Calculated properties

DFT (r2SCAN) gives AgIn2PS2 (space group I-4m2) an average volume per atom of 25.0 Å3/atom.

PET-OMAD-S (machine-learned potential) predicts that tetragonal In1 Pt2 Sn1 (space group P4/mmm, no. 123) (remark: without LO-TO splitting) has a highest Γ-point phonon frequency of 157 cm-1.

DFT (LDA) gives cubic Cu2 Si1 (space group Fm-3m, no. 225) (remark: without LO-TO splitting) a highest Γ-point phonon frequency of 347 cm-1.

PET-OMAD-S (machine-learned potential) gives tetragonal Be2 P4 Pb1 Sn1 (space group I-4, no. 82) a softest optical mode frequency at q = 0 (negative if unstable) of 84.84 cm-1.

DFT (r2SCAN) gives tetragonal Nb1 Ti1 Zn2 (space group P4/mmm, no. 123) (ε_[100] = -1%, uniaxial) a softest optical mode frequency at q = 0 (negative if unstable) of 153.4 cm-1.

hybrid DFT (HSE06) predicts that tetragonal As1 La2 Se1 (space group P4/mmm, no. 123) (remark: doubtful: it includes the strain energy of another functional's geometry) has a formation enthalpy of -2.07 eV per atom.

WC gives orthorhombic Cr1 Hf1 Pt4 (space group Pmmm, no. 47) (remark: not the ground state) a N(E) within ~0.2 eV of EF of 0.686 states/eV per atom, a spin polarisation near the Fermi level of 18.32 % and a largest single-site spin moment (m_max) of 1.942 μB.

DFT-PBEsol gives orthorhombic Ge2 N2 O1 (space group Cmc21, no. 36) a calculated electronic band gap of 2.76 eV.

DFT-PBEsol predicts that tetragonal Ge2 Ta2 W1 Zr1 (space group I4mm, no. 107) (remark: doubtful: the cell is unstable against strain in DFT) has a single-crystal elastic constant C11 of 187.3 GPa, a single-crystal elastic constant C12 of 208.9 GPa, a single-crystal elastic constant C13 of 121.2 GPa, a single-crystal elastic constant C33 of 369.5 GPa and a single-crystal elastic constant C44 of 38.88 GPa.

DFT (LDA) gives CaPdBi2O6 (space group R3) a calculated minimum vertical band gap of 1.201 eV.

DFT-PBEsol predicts that rhombohedral C2 Nb1 Ta1 (space group R3m, no. 160) (remark: without LO-TO splitting) has a highest Γ-point phonon frequency of 703 cm-1.

SevenNet-l3i5 (machine-learned potential) predicts that cubic Cu4 Mg1 Sc1 (space group F-43m, no. 216) (ε_[111] = +2%, uniaxial) has an average volume per atom of 14.8 Å3/atom.

PET-MAD-S 1.6 (machine-learned potential) predicts that delafossite ScCuO2 (space group R-3m, no. 166) (ε_[0001] = -2.4%, uniaxial) has a directionally averaged lattice thermal conductivity κL at 300 K of 20.22 W/mK, a phonon thermal conductivity perpendicular to the c-axis at 300 K of 17.89 W/mK, a κL,c(300 K) of 24.88 W/mK and a lattice thermal conductivity (κxx + κyy + κzz)/3 at 300 K with one isotope per element of 20.64 W/mK.

PET-OMAD-S (machine-learned potential) predicts that monoclinic Ge3 Pb1 (space group C2/m, no. 12) has a formation enthalpy of 0.18 eV per atom.

DFT (r2SCAN) gives orthorhombic Br1 H1 Tl1 (space group Immm, no. 71) a softest optical mode frequency at q = 0 (negative if unstable) of -151.1 cm-1, a one-third of the trace of the high-frequency dielectric tensor of 3.401 and a static refractive index n(0) averaged over directions of 1.844.

TASK predicts that tetragonal Hf1 Li2 Zr1 (space group P4mm, no. 99) (lattice parameters set to HfZrAg2 values) has a N(E) within ~0.2 eV of EF of 0.593 states/eV per atom and a mean carrier speed at the Fermi energy of 4.229 10⁵ m/s.

DFT-PBEsol gives Li2InAlSeS3 (space group P1) (+1.6% biaxial strain in the (001) plane, other dimensions held) a strain energy Es of 2.830 meV atom⁻¹ and an average in-plane stress (σxx + σyy)/2 (tensile > 0) of 1.258 GPa.

DFT (r2SCAN) predicts that HfGe2 (space group Cmcm) (-1.5% biaxial strain in the (010) plane) has an a of 3.727 angstrom, a b-axis length of 15.23 angstrom, a c lattice constant of 3.698 angstrom, a theoretical density of 10.24 g/cm^3, a mean nearest-neighbour distance of 2.639 angstrom and a shortest Ge nearest-neighbour distance of 2.564 angstrom. In experiments on HfGe2 (Cmcm), a = 3.815, b = 15.004, c = 3.78 Å (diffraction, on the paper's own axes).

DFT-PBEsol predicts that tetragonal Ag1 K1 Li1 Te4 V1 (space group I-4, no. 82) (lattice parameters set to KNaLiVTe4 values) (remark: without LO-TO splitting) has a highest Γ-point phonon frequency of 285 cm-1.

DFT-PBEsol gives rhombohedral Al1 B2 Ga2 N5 (space group R3m, no. 160) an average volume per atom of 9.0 Å3/atom.

HSE12s+SOC gives rhombohedral Ba1 Pd1 Zn2 (space group R-3m, no. 166) an average volume per atom of 25.0 Å3/atom.

DFT (r2SCAN) predicts that trigonal Al1 As1 Ga2 N2 (space group P3m1, no. 156) has a resistivity ρ at 300 K of 37.5 μΩ cm.

DFT-PBEsol predicts that orthorhombic Ag1 As4 Li3 Sr4 (space group Imm2, no. 44) has a theoretical density of 4.629 g/cm^3, a mean nearest-neighbour distance of 2.796 angstrom, an a of 4.464 angstrom, a b-axis length of 16.21 angstrom, a c lattice constant of 7.721 angstrom and an average nearest-neighbor distance around Sr (CN = 12) of 3.278 angstrom.

DFT-PBEsol gives HfGeTe (space group P4/nmm) a softest optical mode frequency at q = 0 (negative if unstable) of 77.32 cm-1.